Simulation summary

Q: What does PET-MAD, on structures that it relaxed and DFT didn't give for the Co2 Ge2 Pr1 (001) surface [I4/mmm, #139] (remark: on the Pr side of (001), next to Pr)?
A: The E_ads(dissociated H₂, adjacent fragments, MLIP//MLIP) is -0.69 eV.

Q: What does r2SCAN+U+rVV10 give for Cu2 Ga4 O7 [C2/m, #12]?
A: The K0 is 179 GPa.

Task: estimate the r2SCAN meta-GGA result for the As1 S1 Sc2 (101̄4) surface [R3̄m, #166].
Answer: Ead (intact NH₃, r2SCAN) -0.94 eV

Task: estimate the r2SCAN+rVV10 result for the Al1 Cd1 Cu1 Te3 (112̄) surface [Cm, #8].
Answer: surface energy per unit area 0.51 J m-2

Q: What does r2SCAN meta-GGA give for Ho2LuRu2Si3 [Cmcm]?
A: The theoretical density is 8.82 g/cc, the decomposition energy ΔEd (compound minus competing phases) is 0 meV per atom and the density of states at the Fermi level is 0.36 per eV per atom.

Q: What does r2SCAN meta-GGA give for the Cr1 Ge1 S3 Se1 Tl1 (001) surface [P1̄, #2]?
A: The surface energy per unit area is 0.06 J m-2.

Q: What does r2SCAN meta-GGA give for the (10-10) surface of Be3TaN3 [P63/mmc]?
A: The E_vac − EF is 3.27 eV.

Task: estimate the r2SCAN meta-GGA result for Cu2 S3 Si1 [Cmc2₁, #36].
Answer: theoretical density 3.98 g/cc, decomposition energy ΔEd (compound minus competing phases) 33 meV per atom and cohesive energy of the solid 4.08 eV/atom
Measurements on it find a density of 3.81 g/cm³ (high-temperature form).

Task: estimate the r2SCAN+rVV10 result for CsMo30Sb12P24 [Pmm2].
Answer: K0 51 GPa

Task: estimate the HSE06 hybrid DFT result for Ba1 Ca1 Li4 N6 Si2 Sr1 [P1, #1].
Answer: calculated lowest direct bandgap 3.37 eV and calculated SOC-corrected band gap 3.31 eV

Q: What does r2SCAN meta-GGA give for TlCa2Mo2ReO12 [C2/c]?
A: The calculated E_gap is 2.83 eV.

Q: What does r2SCAN meta-GGA give for the Cu7 Ga1 Ni4 (0001) surface [P6₃, #173]?
A: The Ead (intact H₂, r2SCAN) is -0.37 eV.

Q: What does r2SCAN meta-GGA give for the Ni3 Y5 (010) surface [Cmcm, #63] (remark: on (010), C next to Y, H to Ni and Y)?
A: The r²SCAN barrier height Eb for dissociative chemisorption of gaseous CH₄ is 0.66 eV, the r²SCAN barrier height ΔE‡ for dissociating adsorbed CH₄ is 0.76 eV and the transition-state energy ETS for dissociative adsorption of CH₄ (r²SCAN) is 0.66 eV.

Task: estimate the G0W0 from r2SCAN result for Ca1 Hg1 Mo2 O8 [I4̄, #82].
Answer: calculated minimum direct gap minus fundamental gap from G0W0, excluding exciton binding 0.09 eV

Q: What does r2SCAN meta-GGA give for the C1 Ta2 (0001) surface [P3̄m1, #164]?
A: The surface energy per unit area is 2.74 J m-2.

Task: estimate the r2SCAN meta-GGA result for Ba1 O9 Si4 [C2/m, #12].
Answer: theoretical density 3.21 g/cc, decomposition energy ΔEd (compound minus competing phases) 16 meV per atom and cohesive energy of the solid 6.40 eV/atom

Q: What does r2SCAN meta-GGA give for the Bi2 Na1 Ta4 Ti2 (001) surface [I4/mmm, #139]?
A: The E_vac − EF is 2.29 eV.

Q: What does DFT (PBEsol) give for the Ba1 Co1 Ga6 (001) surface [P4/mmm, #123] (without spin polarization)?
A: The surface energy per unit area is 1.01 J m-2.

Q: What does r2SCAN meta-GGA give for O4 Sn1 W1 [C2/c, #15]?
A: The magnetic moment per atom is 0.00 Bohr magnetons per atom.

Task: estimate the r2SCAN meta-GGA result for orthorhombic perovskite NaPaO₃.
Answer: self-trapping energy EST of a hole 0.12 eV and hole polaron level depth (ε_pol − E_VBM) 0.95 eV

Q: What does r2SCAN meta-GGA give for Mg1 Pd7 Si2 [I4/mmm, #139]?
A: The heat of formation is -0.64 eV/atom.

Task: estimate the r2SCANh result for CuAu-ordered InGaP₂.
Answer: calculated lowest direct bandgap 1.89 eV, calculated SOC-corrected band gap 1.85 eV, theoretical density 4.50 g/cc and decomposition energy ΔEd (compound minus competing phases) 29 meV per atom
In the lab, Ga0.5In0.5P (alloy, F-43m) shows a band gap of 1.85 eV (direct). In the lab, InGaP2 (alloy, F-43m) shows a band gap of 1.9 eV (295 K).

Q: What does HSE06 hybrid DFT give for Al1 As1 Mg1 Te1 [Pca2₁, #29]?
A: The calculated E_gap is 2.82 eV.

Task: estimate the r2SCAN meta-GGA result for Al2 Mg1 N4 Zr1 [R3̄m, #166].
Answer: shear modulus G 111 GPa and modulus of elasticity in tension 278 GPa

Task: estimate the r2SCAN+rVV10 result for Ca1 O6 Pt1 Te1 [P312, #149].
Answer: K0 120 GPa

Q: What does r2SCAN+rVV10 give for Cl1 In1 [Pm3̄m, #221]?
A: The heat of formation is -0.95 eV/atom.
As measured, Cl1 In1 (P213) has a formation enthalpy of -186.2 kJ/mol (298.15 K).

Q: What does r2SCAN meta-GGA give for Y3ThN3F2 [R3m]?
A: The heat of formation is -2.57 eV/atom.

Task: estimate the r2SCAN+rVV10 result for O11 S2 V2 [C2, #5].
Answer: shear modulus G 33 GPa and modulus of elasticity in tension 80 GPa

Q: What does r2SCAN+rVV10 give for As3 Co4 Sb9 [R3̄, #148]?
A: The theoretical density is 7.54 g/cc, the decomposition energy ΔEd (compound minus competing phases) is 28 meV per atom and the cohesive energy of the solid is 3.56 eV/atom.

Task: estimate the r2SCAN meta-GGA result for Cu1 Ni2 Zn4 [I4/mmm, #139].
Answer: maximum atomic magnetic moment μ_max 0.15 μ_B, μ0M 0.04 T and absolute spin polarisation at the Fermi level 4 %

Task: estimate the DFT (PBEsol) result for B7 Si1 Ti4 [Cmcm, #63].
Answer: theoretical density 4.54 g/cc, decomposition energy ΔEd (compound minus competing phases) 41 meV per atom and density of states at the Fermi level 0.18 per eV per atom

Task: estimate the r2SCAN meta-GGA result for Ag8 Ga7 Mn1 O8 S7 Se1 [P1, #1].
Answer: cell volume per atom 18.6 Å³ per atom